anti-CdCl2-type yttrium hypocarbide, -1.5% equibiaxial strain in (10-10) by r2SCAN meta-GGA => lattice parameter c 18.08 Å, calculated density 4.645 g cm⁻³, nearest-neighbor distance averaged over all atoms 2.469 Å, minimum distance from C to its nearest neighbors 2.469 Å, longest C bond length in the first coordination shell 2.494 Å, relative change in the (10-10) interplanar spacing 0.690 % [expt.: unstrained Y2C (R-3m): a = 3.625, c = 17.964 Å (diffraction)]
KTi2NbO6 [C2/m] by r2SCAN50 => calculated E_g^dir 4.365 eV
UCoGa [P-62m] by DFT-LDA => net magnetization 0.27 μB/atom [expt.: saturation moment per atom = 0.1867 μB (1.8 K, spontaneous magnetisation along c)]
RbIF6 [R-3m] by DFT-LDA => m_e* 2.07 mₑ
FePt6Ag [P4/mmm] by rSCAN => density of states within about 0.2 eV of the Fermi energy 0.751 states/eV per atom, spin polarization near the Fermi level -1.61 %, maximum site-projected spin moment 3.486 μB
P2TeSe8 [C2/m] by DFT-LDA => density of states within about 0.4 eV of the Fermi energy 0.219 states/eV per atom
Cu2HfSSe2 [C2/m], -2.4% axial strain in the [010] direction by DFT (PBEsol) => V/N 19.3 Å^3/atom
Sr3Al2Cd4 [C2/m] by DFT-LDA => density of states within about 0.2 eV of the Fermi energy 0.503 states/eV per atom
hexagonal FeGe [P6/mmm], +2.4% uniaxial strain along [11-20], other dimensions held by DFT (PBEsol) => net magnetization 0.65 μB/atom [expt.: unstrained FeGe (B20, P213): saturation moment per atom = 0.5 μB (bulk, field-saturated helimagnet)]
GdPdGa [P-62m] by r2SCAN meta-GGA => V/N 20.0 Å^3/atom
Lu4FeCd3 [P4/mmm] by PET-OMat-S (machine-learned potential) (remark: doubtful: it relaxed to a cell whose proportions differ from the given one's by over 8%) => lowest Γ-point phonon frequency excluding acoustic modes (imaginary reported as negative) 34.49 cm^-1
aluminum orthovanadate [Cmcm] by DFT-LDA => reciprocal of the direction-averaged inverse hole effective mass 1.892 mₑ
In2GaAlP4 [R3m], +0.8% biaxial strain in the (0001) plane by GFN1-xTB (tight binding) => V/N 24.2 Å^3/atom
TaAg2 [Immm] by r2SCAN meta-GGA (remark: doubtful) => density of states within about 0.2 eV of the Fermi energy 0.292 states/eV per atom
Rh3PtCu3 [R3m] by SevenNet-l3i5 (machine-learned potential) => c44 56.52 GPa, VRH Poisson's ratio 0.354, v_L (polycrystal) 5.028 km/s, S-wave velocity of the polycrystalline material 2.388 km/s, Debye temperature from elastic constants 334.3 K
C11H7AuIN [P-1], pressurized to 8 GPa by mBEEF => calculated E_g^dir 2.299 eV
HfZr3Ni2Ge2Si2 [Cm], pressurized to 5 GPa by r2SCAN meta-GGA => V/N 15.8 Å^3/atom
CdHgSe2 [P4/mmm], pressurized to 1.5 GPa by HSE06 hybrid DFT => density of states within about 0.4 eV of the Fermi energy 0.266 states/eV per atom
Al2IBr [C2/m] by evGW@r2SCAN => calculated band gap E_g 1.66 eV
Ni2AuSn4 [R-3m], pressurized to 8 GPa by PET-OMat-S (machine-learned potential) => V/N 18.8 Å^3/atom
C8H8OSe2 [P-1], pressurized to 0.5 GPa by BEEF-vdW (remark: doubtful) => m_e* 5.62 mₑ
TiMoSiC3 [P3m1] by PET-OMat-S (machine-learned potential) => enthalpy of formation 0.07 eV per atom
SrAg6Sn2 [P4/mmm] by rev-vdW-DF2 (remark: doubtful: it includes the strain energy of another functional's geometry) => enthalpy of formation -0.17 eV per atom
RbZn2Cl5 [C2] by r2SCAN+D3(BJ) (remark: doubtful: it includes the strain energy of another functional's geometry) => enthalpy of formation -1.64 eV per atom
Ba2PbSn2O7 [I4/mmm], pressurized to 10 GPa by r2SCAN meta-GGA => calculated band gap E_g 3.55 eV
CuNbS3 [R-3] by HSE06 hybrid DFT => calculated band gap E_g 0.85 eV
Bi2S3O10 [C2/c] by MACE-MPA-0 (machine-learned potential) => V/N 14.9 Å^3/atom
LiMgCoPb [F-43m], using the LiMgPtPb cell parameters by r2SCAN meta-GGA => density of states within about 0.2 eV of the Fermi energy 0.539 states/eV per atom, ⟨v_F⟩ 3.148 10⁵ m/s, spin polarization near the Fermi level -70.01 %, maximum site-projected spin moment 1.824 μB
Fe2Mn3Pt [P-3m1], -3.6% equibiaxial strain in (0001) by revTPSS => density of states within about 0.2 eV of the Fermi energy 0.701 states/eV per atom, spin polarization near the Fermi level 75.02 %, maximum site-projected spin moment 2.717 μB
TaMo3Ni2Co2 [Fmm2], using the TaMo3Rh2Co2 cell parameters by DFT (PBEsol) => density of states within about 0.2 eV of the Fermi energy 0.857 states/eV per atom
Sr2CdZnO2Se2 [P3m1], using the Sr2CdZnO2S2 cell parameters by r2SCAN meta-GGA => c13 62.07 GPa, c33 101.3 GPa, c44 33.37 GPa, VRH Poisson's ratio 0.341, v_L (polycrystal) 4.694 km/s, S-wave velocity of the polycrystalline material 2.307 km/s
Y5Nb2O12 [C2/m], -1% equibiaxial strain in (001) by MACE-MPA-0 (machine-learned potential) => V/N 13.6 Å^3/atom